First-principles data

compound, space group, system, observed, theory, result
triclinic C10H8Br2Cl2N2Pt, P-1, at a pressure of 2 GPa, -, r2SCAN+D3(BJ), lattice parameter a 3.682 Å; unit cell dimension b 8.162 Å; length of lattice vector c 9.950 Å; crystal density 3.338 g cm⁻³; ⟨d_NN⟩ 1.324 Å; shortest bond length from C to its first coordination sphere 1.079 Å
orthorhombic MgCu2O3, Cmmm, -, -, DFT-PBEsol, lattice parameter a 3.876 Å; unit cell dimension b 10.87 Å; length of lattice vector c 2.925 Å; crystal density 5.375 g cm⁻³; ⟨d_NN⟩ 1.932 Å
tetragonal SnO2, I-42d, -, "SnO2 (cassiterite, P42/mnm): density = 6.9 g/cm³ (specific gravity)", DFT-HSE06, lattice parameter a 5.808 Å; length of lattice vector c 8.291 Å; crystal density 3.580 g cm⁻³; ⟨d_NN⟩ 1.932 Å
rhombohedral C6H12N3OP, R3m, -, "a = 9.28, c = 7.301 Å (diffraction)", HSE06+D3, lattice parameter a 9.262 Å; length of lattice vector c 7.296 Å; crystal density 1.591 g cm⁻³; ⟨d_NN⟩ 1.174 Å
ZnHgV2O7, C2, C2 order with 100% unlike pairs, -, DFT-r2SCAN, lattice parameter a 7.074 Å; unit cell dimension b 8.585 Å; length of lattice vector c 4.947 Å; crystal density 5.460 g cm⁻³; ⟨d_NN⟩ 1.784 Å
tetragonal SrMg2InGe, I4mm, at a pressure of 3 GPa, -, DFT-r2SCAN, lattice parameter a 4.480 Å; length of lattice vector c 11.95 Å; crystal density 4.483 g cm⁻³; ⟨d_NN⟩ 2.833 Å; shortest bond length from Mg to its first coordination sphere 2.724 Å; longest Mg bond length in the first coordination shell 3.168 Å
PbZnSTe, R3m, at 0.5 GPa, -, DFT-r2SCAN, lattice parameter a 4.131 Å; length of lattice vector c 41.03 Å; crystal density 7.103 g cm⁻³; ⟨d_NN⟩ 2.790 Å; mean distance d_avg of the 6 nearest atoms from the Zn site 2.852 Å
MgAu2F12, P-4m2, at 1.5 GPa, -, r2SCAN+D3(BJ), lattice parameter a 5.851 Å; length of lattice vector c 6.261 Å; crystal density 5.007 g cm⁻³; ⟨d_NN⟩ 1.941 Å; shortest bond length from F to its first coordination sphere 1.899 Å; longest F bond length in the first coordination shell 1.929 Å
triclinic La4Pd3Rh, P-1, +2% (001) biaxial strain, -, DFT-r2SCAN, lattice parameter a 7.607 Å; unit cell dimension b 7.623 Å; length of lattice vector c 7.827 Å; crystal density 7.957 g cm⁻³; ⟨d_NN⟩ 2.992 Å; shortest bond length from La to its first coordination sphere 2.954 Å
tetragonal Co2Ni9As, P4/mmm, -1.6% (001) biaxial strain, -, DFT-PBEsol, lattice parameter a 3.431 Å; length of lattice vector c 10.68 Å; crystal density 9.519 g cm⁻³; ⟨d_NN⟩ 2.426 Å; shortest bond length from Co to its first coordination sphere 2.426 Å; longest Co bond length in the first coordination shell 2.452 Å
Pb2CdSn2S5, R-3m, -0.5% biaxial strain in the (0001) plane, -, DFT-HSE06, lattice parameter a 4.089 Å; length of lattice vector c 50.37 Å; crystal density 6.316 g cm⁻³; ⟨d_NN⟩ 2.879 Å; shortest bond length from Sn to its first coordination sphere 2.895 Å; longest Sn bond length in the first coordination shell 2.902 Å
Sc4SeS3, Cmmm, -, -, DFT-r2SCAN, lattice parameter a 7.492 Å; unit cell dimension b 10.57 Å; length of lattice vector c 3.728 Å; crystal density 3.992 g cm⁻³; ⟨d_NN⟩ 2.584 Å
chalcostibite CuSbS2, Pnma, at 3 GPa, "CuSbS2 (chalcostibite, Pnma) at ambient pressure: density = 4.95 g/cm³ (natural mineral); CuSbS2 (orthorhombic chalcostibite, Pnma): a = 6.021, b = 3.802, c = 14.501 Å (powder XRD, on the paper's own axes)", DFT-HSE06, lattice parameter a 5.944 Å; unit cell dimension b 3.748 Å; length of lattice vector c 14.26 Å; crystal density 5.216 g cm⁻³; ⟨d_NN⟩ 2.327 Å; shortest bond length from S to its first coordination sphere 2.284 Å
orthorhombic Co2C, Pnnm, -, "a = 4.465 Å (powder, on the paper's own axes), density = 7.651 g/cm³ (X-ray)", DFT-r2SCAN, lattice parameter a 4.323 Å; unit cell dimension b 4.327 Å; length of lattice vector c 2.860 Å; crystal density 8.064 g cm⁻³; ⟨d_NN⟩ 1.886 Å; shortest bond length from Co to its first coordination sphere 1.886 Å
monoclinic SnC, P21/m, at a pressure of 2.5 GPa, -, DFT-r2SCAN, lattice parameter a 4.605 Å; unit cell dimension b 3.110 Å; length of lattice vector c 9.143 Å; crystal density 6.806 g cm⁻³; ⟨d_NN⟩ 1.857 Å; mean radius of the first coordination shell around the tin site 2.260 Å
orthorhombic FeMnNi3, Cmcm, at a pressure of 2.5 GPa, -, DFT-r2SCAN, lattice parameter a 3.325 Å; unit cell dimension b 18.52 Å; length of lattice vector c 3.703 Å; crystal density 8.355 g cm⁻³; ⟨d_NN⟩ 2.439 Å; shortest bond length from Mn to its first coordination sphere 2.488 Å
NbPtS2Se2, R3m, at 3 GPa, -, r2SCAN+rVV10, lattice parameter a 3.432 Å; length of lattice vector c 33.64 Å; crystal density 7.407 g cm⁻³; ⟨d_NN⟩ 2.480 Å; mean distance d_avg of the 6 nearest atoms from the Pt site 2.465 Å
K2NiF4-type Ba2ZrO4, -, -, "a = 4.205, c = 13.587 Å (diffraction)", DFT-HSE06, lattice parameter a 4.187 Å; length of lattice vector c 13.42 Å; crystal density 6.069 g cm⁻³; ⟨d_NN⟩ 2.249 Å; longest Ba bond length in the first coordination shell 2.964 Å
TiSSe, -, sheet, -, DFT-PBEsol, lattice parameter a 3.414 Å; ⟨d_NN⟩ 2.443 Å; thickness between the outermost atoms 2.969 Å; shortest bond length from S to its first coordination sphere 2.387 Å; longest S bond length in the first coordination shell 2.387 Å
GaAl5P5As, P3m1, -, -, DFT-r2SCAN, lattice parameter a 3.892 Å; length of lattice vector c 19.06 Å; crystal density 2.885 g cm⁻³; ⟨d_NN⟩ 2.374 Å
tetragonal TlSe, I4/mcm, -, "a = 8.02, c = 7 Å, density = 8.2 g/cm³ (tetragonal)", DFT-r2SCAN, lattice parameter a 8.146 Å; length of lattice vector c 7.084 Å; crystal density 8.007 g cm⁻³; ⟨d_NN⟩ 2.897 Å
monoclinic ordered Sc0.75Al0.25N, P2/m, +0.75% (100) biaxial strain, -, DFT-r2SCAN, lattice parameter a 5.399 Å; unit cell dimension b 3.140 Å; length of lattice vector c 10.41 Å; crystal density 4.165 g cm⁻³; ⟨d_NN⟩ 2.166 Å; shortest bond length from N to its first coordination sphere 2.109 Å
orthorhombic Zr3NiO, Cmcm, +1.5% (010) biaxial strain, -, DFT-r2SCAN, lattice parameter a 3.385 Å; unit cell dimension b 10.82 Å; length of lattice vector c 8.921 Å; crystal density 7.084 g cm⁻³; ⟨d_NN⟩ 2.379 Å; shortest bond length from Ni to its first coordination sphere 2.662 Å
orthorhombic ordered W0.75Mo0.25O3, Pmmm, -1.6% (010) biaxial strain, -, DFT-r2SCAN, lattice parameter a 3.744 Å; unit cell dimension b 5.448 Å; length of lattice vector c 10.59 Å; crystal density 6.456 g cm⁻³; ⟨d_NN⟩ 1.884 Å; shortest bond length from W to its first coordination sphere 1.872 Å